DFT results

* CuZnS2O8 in C2/m, +1.5% biaxial strain in the (001) plane: HSE06 longest distance from O to its first shell of neighbours 1.487 Å, strain normal to the (001) plane -1.102 %
* TiPt$_{2}$Se$_{6}$ in C2/m: r²SCAN+D3(BJ) formation energy -0.68 eV per atom
* beta-O in R$\bar{3}$m: rev-vdW-DF2 volume 17.9 Å³ per atom
* Mg$_{5}$Ni$_{3}$O$_{8}$ in R$\bar{3}$m, parallel spins: PBEsol lattice constant a 5.937 Å, lattice constant c 14.36 Å, density 4.836 g/cm³, mean distance to the nearest neighbour 2.084 Å
* ZnCd$_{4}$Se$_{2}$Te$_{3}$ in Cm: Stillinger-Weber (force field) bulk modulus 50 GPa
* CsNbCl$_{6}$ in R$\bar{3}$m: HSE06 density 2.671 g/cm³, mean distance to the nearest neighbour 2.553 Å, lattice constant a 7.017 Å, lattice constant c 19.18 Å, mean distance from the Nb site to its 6 nearest neighbours 2.351 Å
* Ag$_{2}$AlBO$_{4}$ in I$\bar{4}$: AK13 theoretical band gap 1.87 eV
* GaBiSe$_{2}$Te in P3m1: r²SCAN+D3(BJ) lattice constant a 3.964 Å, lattice constant c 9.865 Å, density 6.979 g/cm³, mean distance to the nearest neighbour 2.780 Å, shortest distance from Ga to its first shell of neighbours 2.578 Å, longest distance from Ga to its first shell of neighbours 2.802 Å
* MgPt$_{5}$Sn in P4/mmm: PBEsol bulk modulus 189 GPa
* K$_{3}$Rb$_{3}$H$_{4}$F$_{2}$ in C2: BLYP+D3 mean electron effective mass 0.63 electron masses
* ZnSe in I-43m: G0W0+BSE median energy of the optical transitions 5.761 eV
* Ni$_{2}$Pd$_{4}$Ge$_{3}$ in Amm2, under biaxial strain of +2% in the (001) plane, other dimensions fixed: MACE-MPA-0 (machine-learned potential) energy relative to the unstrained cell 10.49 meV/atom, mean in-plane stress, positive in tension 5.507 GPa
* γ-TiAl in P4/mmm, +3% shear strain between [110] and [001]: PBEsol density of states within about 0.2 eV of the Fermi level 0.915 states/eV per atom, mean Fermi velocity 3.659 10⁵ m/s, energy relative to the unstrained cell 5.346 meV/atom, shear stress 3.612 GPa
* Zr$_{3}$Nb$_{5}$Si$_{8}$ in Pm: mBEEF density of states within about 0.4 eV of the Fermi level 0.466 states/eV per atom
* Ti$_{4}$HfSiN$_{2}$ in P$\bar{6}$m2: PBEsol+DMFT theoretical band gap 0.00 eV
* K$_{8}$NaLi$_{3}$As$_{4}$ in Imm2: r2SCAN formation energy -0.54 eV per atom
* Mg$_{3}$Al$_{2}$SiO$_{8}$ in Cm, biaxially strained by -0.5% in the (010) plane: HSE06+BSE refractive index at 589 nm with excitons 1.784
* CsRbSn$_{2}$O$_{3}$ in R$\bar{3}$m, +3.6% [1$\bar{1}$00]/[0001] shear strain: r²SCANh theoretical band gap 1.90 eV
* C4H12Br4FeP in F-43m: PBEsol+SOC largest spin moment on one atom 3.655 μB, largest orbital moment on one atom, in size 0.068 μB
* K$_{2}$BiRuO$_{6}$ in Fm$\bar{3}$m: r²SCAN-L volume 14.8 Å³ per atom
* Ca$_{3}$Al$_{2}$P$_{4}$ in C2/c: r²SCAN+rVV10 theoretical smallest direct gap 1.528 eV
* RbLiPbF$_{6}$ in P312, lattice parameters set to RbLiGeF$_{6}$ values: HSE06 theoretical band gap 5.89 eV
* Nb2MnAu9 in P4/mmm: r2SCAN net magnetic moment 0.80 μB per atom
* LaZrNbO$_{6}$ in P$\bar{3}$1c, lattice parameters set to LaTiNbO$_{6}$ values: PBEsol bulk modulus 181 GPa
* La8P2Te4SeS in C2/m: r2SCAN elastic Debye temperature 258.5 K
* C12H24N2Te2 in P-1: rVV10 formation energy -0.13 eV per atom
* BaGd$_{2}$Te$_{3}$ in C2/m: HSE06 density of states within about 0.4 eV of the Fermi level 0.336 states/eV per atom, largest spin moment on one atom 7.262 μB
* Mn$_{5}$Zn in Cmmm, lattice parameters set to Mn$_{5}$Al values: r2SCAN (remark: doubtful) density of states within about 0.2 eV of the Fermi level 0.853 states/eV per atom, spin polarisation near the Fermi level 4.48 %, largest spin moment on one atom 3.024 μB
* Ag$_{3}$NbSeTe$_{3}$ in R3m: HSE06 theoretical band gap 1.71 eV
* WFeNi$_{6}$ in P4/mmm: EAM (force field) volume 11.4 Å³ per atom
* WSe$_{2}$ in P$\bar{6}$m2: GFN1-xTB (tight binding) (remark: doubtful: it relaxed to a cell whose proportions differ from the given one's by over 8%) hole mass (harmonic mean over directions) 0.916 m_e [observed: WSe2 (single layer, P63/mmc): hole mass 0.54 m_e (monolayer, film, ARPES)]
* Ca2HfO4 in I4/mmm: vdW-DF3-opt2 hole mass (harmonic mean over directions) 1.380 m_e